According to r2SCAN+U, MnSeO3 [R3c] has a density of 4.73 g/cm³ and an energy above competing phases of 107 meV/atom.
According to r2SCANh, orthorhombic BrCaCuO2 [#17] has a volume of 19.5 Å³/atom.
At the r²SCAN level, wurtzite MnO [#186] shows an electron mass in the lightest direction of 0.39 mₑ, an electron mass in the heaviest direction of 0.39 mₑ, a density-of-states mass of the electrons of 0.38 mₑ, an electrons' distance to the next band at their edge of 2.41 eV, an electrons' least distance to the next band, among the states near their edge of 2.31 eV and a hole mass in the lightest direction of 2.41 mₑ.
According to DD-r2SCANH with spin-orbit coupling, triclinic Bi4O7 [#2] has an excess of the least direct gap over the band gap by DD-r2SCANH of 0.14 eV.
According to r²SCAN, cubic Cs2F6HgRb [#225] has a density of 5.02 g/cm³ and a cohesive energy of 3.12 eV/atom.
According to r2SCAN+U ΔSCF estimate, scaled to measurement, rhombohedral ordered Ba0.6Sr0.4F2 [#166] (site: Ba) has an estimated energy of Eu²⁺'s lowest 4f-5d absorption of 3.10 eV.
According to r²SCAN, monoclinic Li3O4Ta [#15] has a volume of 9.3 Å³/atom. Measurements on Li3O4Ta (P2/c) find a volume of 9.40 Å³/atom (diffraction).
According to r²SCAN, tetragonal IrLu5Tl2 [#140] has a formation energy of -0.55 eV/atom.
According to r²SCAN, hexagonal Li4NaO13Tc3 [#173] (non-spin-polarized) has a calculated band gap of 1.34 eV.
According to r²SCAN, tetragonal Ba4C2CuNaO10 [#121] has a shear modulus of 35 GPa and a Young's modulus of 91 GPa.
At the r2SCAN+rVV10 level, tetragonal AgCl6Cs2Pt [#123] shows a volume of 26.7 Å³/atom.
At the r²SCAN level, cubic Co2Se4Zn [#227] shows a density of 6.41 g/cm³, an energy above competing phases of 24 meV/atom and a cohesive energy of 3.47 eV/atom.
At the r²SCAN level, Ca3Rh2Be2Si4 [Immm] shows a bulk modulus of 95 GPa.
According to r2SCAN+U, triclinic Fe2LiMnO4 [#2] has a largest atomic moment of 4.17 μB, a magnetisation of 0.58 T and a lead of parallel spins over the best other order of -50 meV per magnetic atom.
At the r²SCAN level, rhombohedral Rh9V2W [#166] shows a density of 12.28 g/cm³, an energy above competing phases of -1 meV/atom, a cohesive energy of 5.90 eV/atom and a states at Fermi level of 0.57 per eV per atom.
At the r2SCAN+rVV10 level, K2CrSe2 [Ibam] shows a largest atomic moment of 3.30 μB, a magnetisation of 0.00 T and a lead of parallel spins over the best other order of -53 meV per magnetic atom.